Experimentally, bulk LiAlSe2 (Pna21) has a band gap of 3.6 eV (powder, optical band gap). HSE06 hybrid DFT gives the (110) surface of lithium aluminum selenide (I-42d) (8.3 Å thick layer) a computed Eg (direct) of 3.857 eV.

BEEF-vdW predicts that the (11-20) surface of YScSe2 (R3m) (9.6 Å thick layer) has an electron work function of 3.46 eV.

vdW-DF3-opt2 gives Sc5S6 (C2/m) (remark: doubtful: it includes the strain energy of another functional's geometry) a formation energy from the elements of -2.18 eV/atom.

mTASK gives a 2D sheet of PdNb2Te6 (C2/m) (1-layer) a mean density of states in a window of roughly ±0.2 eV centred on EF of 0.210 states/eV per atom.